Task: estimate the r2SCAN result for the Hf4ZnN2(0 2 3) surface (Cmcm).
Answer: work function 3.52 eV

Task: estimate the r2SCAN result for Na3SiTe3 (P21/c).
Answer: magnetic moment 0.00 μ_B/atom

Task: estimate the r2SCAN+rVV10 result for MoTeSe (P-3m1).
Answer: density 7.13 g cm⁻³, E_hull (compound itself excluded from the hull) 38 meV per atom and cohesive energy (E_coh) 4.23 eV per atom

Q: What does derived from AMSET without the carriers' screening of phonons (r2SCAN's bands fitted to HSE06's, with spin-orbit coupling), and from the phonons' Boltzmann equation (r2SCAN) give for RbCuHfSe3 (P21/m)?
A: The dimensionless figure of merit at 600 K, optimised over electron concentration, with the phonon thermal conductivity scaled from 300 K is 0.337.

Task: estimate the r2SCAN+U result for GdCuW2O8 (P-1) (remark: the magnetic order is undecided).
Answer: magnetic moment 0.58 μ_B/atom

Q: What does phonons alone in PBEsol, with the spins held in order, at 300 K give for CoNi2 (Immm)?
A: The phonon-limited electron MFP at room temperature is 73.9 nm and the intrinsic (phonon-limited) resistivity ρ at room temperature is 1.82 μΩ cm.

Q: What does r2SCAN give for the V3GaN(1 3 0) surface (Cmcm)?
A: The work function is 4.35 eV.

When NaInSi2O6 (C2/c) is measured, the density is 4.13 g/cm³ (pyroxene, calculated from X-ray cell).
Task: estimate the HSE06 result for NaInSi2O6 pyroxene.
Answer: calculated lowest direct bandgap 5.70 eV, calculated band gap including spin-orbit coupling 5.58 eV, density 4.11 g cm⁻³ and E_hull (compound itself excluded from the hull) -13 meV per atom

Task: estimate the LDA result for NiInSb (F-43m).
Answer: incompressibility 104 GPa

Task: estimate the r2SCAN+rVV10 result for Ca4TeS3 (R3m).
Answer: magnetic moment 0.00 μ_B/atom

Q: What does the Boltzmann equation for a metal (r2SCAN, scaled by Ziman's formula, with PBEsol's spin-orbit correction) give for tantalum hemicarbide (P-31m)?
A: The r2SCAN Ziman electron-phonon resistivity at 77 K, SOC-corrected where applicable is 5.98 μΩ cm.

Q: What does r2SCANh give for Zn5TeSe4 (I-4m2)?
A: The total (electronic + ionic) dielectric constant is 9.4.

Q: What does a fit to the RPA's screening (on r2SCAN's bands) give for Ag2ZnSiSeS3 (Cm)?
A: The screening wave vector is 1.28 Å⁻¹.

Q: What does r2SCAN+rVV10 give for Mg4ZnSe5 (Cmc21)?
A: The enthalpy of formation is -1.32 eV per atom.

Task: estimate the r2SCAN+rVV10 result for calcium gallate (P21).
Answer: modulus of rigidity (G) 41 GPa and Young's modulus 101 GPa

Q: What does r2SCAN give for Ti3Co4Cu (P4/mmm)?
A: The modulus of rigidity (G) is 91 GPa and the Young's modulus is 231 GPa.

Q: What does r2SCAN, with independent particles give for Sc3MgAg4 (Im-3m)?
A: The extinction coefficient κ of the film at a wavelength of 193 nm is 2.19, the real part of the film's complex refractive index at 193 nm is 1.46 and the film thickness required to reach an optical density of 3 at 193 nm is 50 nm.

Task: estimate the PBEsol result for Bi6IrO12 (R-3).
Answer: density 9.71 g cm⁻³ and E_hull (compound itself excluded from the hull) 9 meV per atom

Experimentally, PdSb (P63/mmc) has a volume of 20.10 Å³/atom (diffraction).
Task: estimate the r2SCAN result for sudburyite (PdSb) (P63/mmc).
Answer: volume 20.7 Å3/atom

Q: What does r2SCAN+rVV10 give for the SrNiAs2(1 3 1) surface (Cmcm) (spin-paired calculation)?
A: The work function is 3.75 eV.

Measurements on Sn (I41/amd) find a mean surface energy of 0.685 J/m² (in Sn vapour, wire stretching).
Q: What does r2SCAN give for the beta-tin(3 0 1) surface (remark: perhaps lowered by a distortion)?
A: The surface formation energy is 0.49 J/m².

Task: estimate the r2SCAN result for Hf4GaC2 (Cmcm).
Answer: incompressibility 175 GPa

Q: What does r2SCAN+rVV10 give for TlThF5 (P21/c)?
A: The magnetic moment is 0.00 μ_B/atom.

Task: estimate the r2SCAN+rVV10 result for the CoAl6(1 0 0) surface (Cmcm) (spin-paired calculation).
Answer: work function 4.28 eV

Task: estimate the PBEsol result for TiPtZn2 (Fm-3m) (wavelength: 300, thickness: 10).
Answer: CIE b* 22, chroma 22, planar-surface α_s 49 %, luminous transmittance in daylight (10 nm film) 26 %, energy width of the hyperbolic regime 0.00 eV and polarization contrast in reflectance at 300 nm 0 points

Q: What does anisotropic Eliashberg theory in PBEsol give for LaZn2 (Imma)?
A: The T_c obtained by solving the anisotropic Eliashberg equations is 4.0 K.

Task: estimate the r2SCAN result for CaMg2UN4 (I4/mmm).
Answer: modulus of rigidity (G) 98 GPa and Young's modulus 242 GPa

Q: What does r2SCAN give for the Y6CN2(4 0 -1) surface (C2/m)?
A: The surface formation energy is 1.16 J/m².

Q: What does PBEsol give for MgZr8 (I4/mmm)?
A: The calculated band gap is 0.00 eV.

Task: estimate the r2SCAN result for Sn3SbTe2 (Pnma).
Answer: volume 31.0 Å3/atom

Q: What does r2SCAN give for CuBe2GaS4 (I-42m)?
A: The density is 3.53 g cm⁻³, the E_hull (compound itself excluded from the hull) is 27 meV per atom and the cohesive energy (E_coh) is 4.21 eV per atom.

Q: What does HSE06 give for Sr3Mg2O5 (Immm)?
A: The calculated lowest direct bandgap is 2.87 eV and the calculated band gap including spin-orbit coupling is 2.70 eV.